defect chalcopyrite MgGa2Se4 was studied in r2SCAN+U, scaled to measurement, where its r2SCAN+U-derived photon energy of Mn(II) emission equals 2.11 eV.
As measured, LuNiSb (F-43m) has a thermal conductivity of 5.9 W/(m K) (polycrystal, 300 K, less the electrons' part, laser flash). Within Boltzmann equation in r2SCAN, MgAgAs-type LuNiSb (temperature: 300) is found to have an orientation-averaged phonon thermal conductivity at 300 K from r²SCAN Boltzmann transport calculations of 11.21 W m⁻¹ K⁻¹, a r2SCAN BTE phonon thermal conductivity κ_ph in the direction of poorest heat conduction at 300 K of 11.21 W m⁻¹ K⁻¹, a r2SCAN Boltzmann-transport lattice thermal conductivity anisotropy (highest/lowest direction) at 300 K of 1.00, a mean relative phonon linewidth at 300 K (BTE, r2SCAN) of 0.78 % and a proportion of κ_L due to wave-like phonon tunnelling at 300 K (Boltzmann equation, r2SCAN) of 0.49 %.
Within BEEF-vdW, on RPBE's structures, the MnFe4SiB2 (001) surface in I4/mcm is found to have an energy of adsorption E_ad of hydrogen at the BEEF-vdW level of -0.38 eV, an energy of adsorption E_ad of chlorine at the BEEF-vdW level of -1.42 eV and a ΔE_H* − ΔE_Cl* from BEEF-vdW of 1.04 eV.
Within r²SCAN, ScRuAl in I4mm is found to have a G of 79 GPa and a Young modulus of 199 GPa.
SrPrCuSe3 in Pnma was studied in r²SCAN, where its formation energy equals -1.78 eV/atom.
La7In3 in Immm was studied in r2SCAN+rVV10, where its volume equals 31.9 Å^3/atom.
Within r²SCAN, the La6CoPd2 (011) surface in P2_1/c (remark: on (011), with the saddle 0.13 eV below the gas) is found to have a ΔE‡_diss from H2(g) (r²SCAN) of 0 eV.
Within r²SCAN, the MnCoAl5 (100) surface in Cmcm is found to have a surface energy γ of 1.52 J/m^2.
Within r²SCAN, Cu2HgIn2S5 in C222_1 is found to have a calculated density of 5.39 g/cc, an E_compound − E_competing phases of 7 meV per atom and a cohesive energy of 3.34 eV/atom.
Pd3Se4 in Cmcm was studied in r²SCAN, where its volume equals 24.9 Å^3/atom.
The (01-12) surface of SrAl2As2O7 in R32 was studied in r²SCAN, where its surface energy γ equals 0.96 J/m^2.
Within HSE, ZnInGaTe4 in I-4 is found to have a computed bandgap energy of 1.83 eV.
Ga3PSe3 in Pmn2_1 was studied in r²SCAN, where its net spin moment equals 0.00 μB per atom.
the W4Mo (100) surface in I4/m was studied in r²SCAN, where its surface energy γ equals 3.78 J/m^2.
Within r2SCAN+rVV10, Zr4NbTe4 in I4/m is found to have a formation energy of -0.94 eV/atom.
Within r2SCAN+rVV10, the BaAl2Te2Se2 (011) surface in Cccm is found to have an ionization energy of 5.94 eV.
Within r²SCAN, CsMo6Te7 in R-3 is found to have a calculated density of 6.57 g/cc, an E_compound − E_competing phases of -1 meV per atom, a cohesive energy of 4.07 eV/atom and a density of states at the Fermi level of 0.31 per eV per atom.
CeCuGe2 in Cmcm was studied in r²SCAN, where its net spin moment equals 0.00 μB per atom.
Within r²SCAN, Rb3Nb(O2)4 in I-42m is found to have a calculated density of 3.95 g/cc, an E_compound − E_competing phases of 80 meV per atom and a cohesive energy of 4.14 eV/atom.
Hg4BeSe5 in I-4 was studied in HSE06+D3, where its computed minimum vertical gap between the valence and conduction bands equals 0.70 eV, its computed E_gap with SO coupling equals 0.58 eV, its calculated density equals 7.96 g/cc and its E_compound − E_competing phases equals 16 meV per atom.
Within r²SCAN, Mg2Zn7 in R-3m is found to have a G of 38 GPa and a Young modulus of 97 GPa.
Sc4Al2O in I4/mmm was studied in r²SCAN, where its calculated density equals 3.06 g/cc, its E_compound − E_competing phases equals 119 meV per atom, its cohesive energy equals 4.87 eV/atom and its density of states at the Fermi level equals 0.17 per eV per atom.
Within HSE, Na2ZrO3 in C2/c is found to have a formation energy of -2.66 eV/atom.
The (10-10) surface of Ti5Sb3 in P63/mcm was studied in r²SCAN, where its surface energy γ equals 1.17 J/m^2.
MgZn3S4 in P-43m was studied in r²SCAN, where its calculated density equals 3.57 g/cc, its E_compound − E_competing phases equals 18 meV per atom and its cohesive energy equals 3.37 eV/atom.
Within r²SCAN, BaCa7F16 in Fm-3m is found to have a B_0 of 84 GPa.
the LiHg3 (0001) surface in P6_3/mmc was studied in GGA-PBEsol, where its work function equals 4.05 eV.
Within r²SCAN, β-CeZnPO is found to have a volume of 17.9 Å^3/atom.
The (010) surface of Tb3PSe2 in Immm was studied in the study of adsorption in HSE06+D4 (starting from r2SCAN's structures), where its H adsorption energy (HSE06+D4) equals 0.20 eV.
PbTeSe3 in P2_1/c was studied in r2SCANh, where its volume equals 31.7 Å^3/atom.
Within r²SCAN, Zn5In2S8 in I-4m2 is found to have a G of 29 GPa and a Young modulus of 74 GPa.
Within BEEF-vdW, on RPBE's structures, the Nb2MoB2 (201) surface in P4/mbm is found to have an energy of adsorption E_ad of hydrogen at the BEEF-vdW level of -0.90 eV, an E_ads of CO (BEEF-vdW) of -1.81 eV and a ΔE_H* − ΔE_CO* (BEEF-vdW) of 0.91 eV.